Simulation summary

Within PET-OMAD-S (machine-learned potential), Pd4Se4Te3S (space group P1) is found to have a G_Hill of 22.35 GPa, a Hill-averaged Young's modulus of 61.75 GPa, a highest Γ-point phonon frequency of the simulation cell of 263.3 cm^-1, a Poisson's ratio (Voigt–Reuss–Hill average) of 0.381, a longitudinal acoustic velocity (polycrystalline average) of 3.891 km s⁻¹ and an isotropic aggregate VS of 1.704 km s⁻¹.
Within PBE, hexagonal tungsten mononitride(112̄0) (space group P6̄m2, no. 187) (5.7-Å-thick slab) is found to have a density of electronic states g(E) within roughly 0.2 eV on either side of the Fermi level of 0.329 states/eV per atom.
A sheet of FeNbSe4 (space group Cm) (1 layer) was studied in PBE+D3(BJ), where its average nearest-neighbor distance equals 2.441 Å, its thickness excluding van der Waals radii equals 3.402 Å, its unit-cell parameter a equals 3.378 Å and its b equals 5.564 Å.
A sheet of CaAsTe3 (space group R-3) (2 layers) was studied in HSE06@PBE, where its EA equals 4.49 eV.
A two-dimensional crystal of PtSnS₄ (space group P2/m, no. 10) (number of layers: 2) was studied in LDA, where its EA equals 5.14 eV.
Zn₂CdMgS₄(112̄0) (space group P3m1, no. 156) (7.8-Å-thick slab) was studied in revPBE, where its EA equals 3.50 eV.
Within LDA, a two-dimensional crystal of 1T-iron dichloride (space group P3̄m1, no. 164) (number of layers: 4) is found to have an E_vac − EF of 5.35 eV.
Within PET-OMAD-S+D3(BJ) (machine-learned potential), MoSeTe (space group R3m, no. 160) is found to have a bulk modulus K of 89 GPa.
In the lab, CuInSe2 (I-42d) shows an electron affinity of 4.6 eV. A (112̄0)-oriented surface of CuInSe₂ (copper indium selenide) (space group P3m1, no. 156) (6.1-Å-thick slab) was studied in PBE, where its EA equals 4.37 eV.
S substituting for Sb in Al3As2Sb (space group I-4m2) (1 in 5) was studied in PBEsol (remark: doubtful: it includes the strain energy of another functional's geometry), where its substitution energy equals -0.74 eV.
Cd replacing In in InTe (indium(II) telluride) (space group P6₃/mmc, no. 194) (-1.2% (0001) epitaxial strain, dopant fraction 1/16) was studied in PBE+D3(BJ), where its unit-cell parameter a equals 4.258 Å, its c-axis lattice parameter equals 17.55 Å, its avg. dopant–NN distance (4 neighbors) equals 2.801 Å and its ΔV/V (per-atom volumes) equals -1.377 %.
BaCu2As2 (space group I4/mmm) was studied in r2SCAN, where its density of electronic states g(E) within roughly 0.4 eV on either side of the Fermi level equals 0.447 states/eV per atom.
C49 titanium disilicide(001) (space group Cmcm, no. 63) (9.0-Å-thick slab) was studied in LDA (remark: doubtful: it includes the strain energy of another functional's geometry), where its γ_surf equals 1.99 J/m2.
Measurements on SbO2 (C2/c) find a volume of 12.66 Å³/atom (diffraction). Within MACE-MPA-0 (machine-learned potential), clinocervantite (antimony dioxide) is found to have a volume of 13.8 Å³/atom.
magnesium metagermanate ilmenite(112̄0) (9.9-Å-thick slab) was studied in HSE06@PBE, where its EA equals 3.93 eV.
Experimentally, HGaO2 (Pnma) has a band gap of 4.9 eV (nanostructure, UV-vis absorption). Within revTPSS, diaspore-type HGaO₂(010) (7.4-Å-thick slab) is found to have a calculated electronic band gap of 2.77 eV.
LaBa₂SbO₆(010) (space group C2/m, no. 12) (12.1-Å-thick slab) was studied in PBE+D3(BJ), where its ionization energy equals 4.60 eV.
Within MACE-MPA-0 (machine-learned potential), GaScMgO₄(112̄0) (space group R3m, no. 160) (8.2-Å-thick slab) is found to have a γ_surf of 1.10 J/m2.
Within WC, ordered Ba₀.₅Sr₀.₅F₂(112̄0) (space group R3̄m, no. 166) (8.6-Å-thick slab) is found to have a calculated smallest direct gap of 5.794 eV.
Within PET-OMat-S (machine-learned potential), the (110) surface of CSi2 (space group Imma) (11.3 Å film) is found to have a γ_surf of 1.09 J/m2.
In experiments on GaTe0.5Se0.5 (alloy, monoclinic, C2/m), the band gap is 1.8 eV (nanostructure, photoluminescence). Within HSE06@PBE, S replacing Te in ordered GaTe₀.₅Se₀.₅ (space group P6̄m2, no. 187) (1 in every 8 substituted) is found to have a calculated maximum bandgap in the neighbourhood of the Fermi energy of 0.986 eV and a calculated occupied-unoccupied gap of 0.986 eV.
A sheet of InSe (space group R3m) (2 layers) was studied in optB86b-vdW, where its ionization energy equals 5.78 eV.
Within PBEsol, the (110) surface of inverse Heusler Mn2RuSi (space group F-43m) (4.0 Å film) is found to have a net magnetic moment μ of 1.51 μB per atom.
Ga₂In₄P₃As₃ (space group Cm, no. 8) was studied in PET-OMat-S (machine-learned potential), where its G_Hill equals 30.43 GPa, its Hill-averaged Young's modulus equals 77.23 GPa, its Poisson's ratio (Voigt–Reuss–Hill average) equals 0.269, its HV (empirical estimate) equals 4.595 GPa, its longitudinal acoustic velocity (polycrystalline average) equals 4.451 km s⁻¹ and its isotropic aggregate VS equals 2.502 km s⁻¹.